Simulation summary

When YZrF6 (space group No. 225) is calculated with vdW-DF-cx, the average volume per atom is 19.5 Å³ per atom.
When Mg2InNbO6 (space group No. 146) is calculated with HSE06 hybrid DFT, the enthalpy of formation is -2.51 eV atom⁻¹.
When Cs2SnCl4I2 (space group No. 139) is calculated with PBEsol+D3(BJ)-ATM (remark: doubtful), the ⟨ε∞⟩ is 4.174 and the long-wavelength index of refraction (isotropic average) is 2.043.
When Ca2AlBiO6 (space group No. 146) is calculated with r2SCAN meta-GGA (remark: doubtful), the orientationally averaged effective hole mass (harmonic average) is 2.985 m_e.
When MgZn5O6 (space group No. 164) (under 6 GPa) is calculated with r²SCAN+D3(BJ)-ATM, the lowest Γ-point phonon frequency excluding acoustic modes (imaginary reported as negative) is 74.78 cm^-1, the ⟨ε∞⟩ is 4.312, the long-wavelength index of refraction (isotropic average) is 2.076 and the ne − no is -0.018.
We ran GGA-PBEsol on BeMg3SeTeS2 (space group No. 8) (-1.6% axial strain in the [010] direction) and found that its average volume per atom is 23.3 Å³ per atom.
When cubic inverse perovskite Ca3GeO (+1.5% [001] uniaxial strain, lateral dimensions fixed) is calculated with SCAN0, the calculated Eg is 1.30 eV. As measured, Ca3GeO (Imma) has an optical gap of 0.8 eV (from a Tauc plot for a direct gap, at room temperature, by diffuse reflectance, on a pressed powder).
We ran HSE06 hybrid DFT on Zr2Ru (space group P-3m1) (on the lattice of Ta2Ru) and found that its calculated Eg is 0.00 eV.
When CuZn2GaTe4 (space group I-42m) (-1.6% biaxial strain in the (100) plane) is calculated with Hartree-Fock, the lowest Γ-point phonon frequency excluding acoustic modes (imaginary reported as negative) is 59.00 cm^-1.
We ran HSE06+D3 on CuC2N3 (space group No. 63) ((001) in-plane biaxial strain of -1%) (remark: without LO-TO splitting) and found that its highest phonon wavenumber at q = 0 (without LO–TO splitting) is 2496 cm^-1. In experiments on unstrained CuC2N3 (Cmcm), the highest zone-centre phonon is 2294 cm⁻¹ (powder, Raman and infrared spectroscopy).
When In2TlAl2Sb5 (space group No. 44) is calculated with DFT-LDA, the average volume per atom is 32.0 Å³ per atom.
When Zn3Ag3Al2 (space group No. 189) is calculated with LAK (remark: doubtful: it includes the strain energy of another functional's geometry), the enthalpy of formation is 0.12 eV atom⁻¹.
When In2GaAlN4 (space group P3m1) is calculated with DFT-LDA, the average volume per atom is 12.9 Å³ per atom.
When ordered Hf3Te1.5Se0.5 (space group No. 38) is calculated with rVV10, the D(E) averaged from about 0.4 eV below to about 0.4 eV above EF is 0.569 states/eV per atom, the Voigt–Reuss–Hill shear modulus is 33.51 GPa, the Young's modulus (Voigt–Reuss–Hill average) is 82.85 GPa, the highest phonon frequency at q = 0 for the cell used in the calculation is 179.9 cm^-1, the excess enthalpy over a mechanical mixture of I4/mmm Hf3Te2 and I4/mmm Hf3Se2 is 6.588 meV/atom and the polycrystalline Poisson's ratio ν (Hill average) is 0.236.
We ran vdW-DF2 on MgScCoNi3 (space group No. 160) (remark: doubtful: it includes the strain energy of another functional's geometry) and found that its excess enthalpy over a mechanical mixture of F-43m MgScNi4 and F-43m MgScCo4 is 24.67 meV/atom.
When MgAl2Se4 (space group No. 121) (+3% (001) biaxial strain, out-of-plane dimension fixed) is calculated with DFT-LDA, the E(ε) − E(0) is 13.64 meV/atom and the mean in-plane stress (negative in compression) is 2.936 GPa.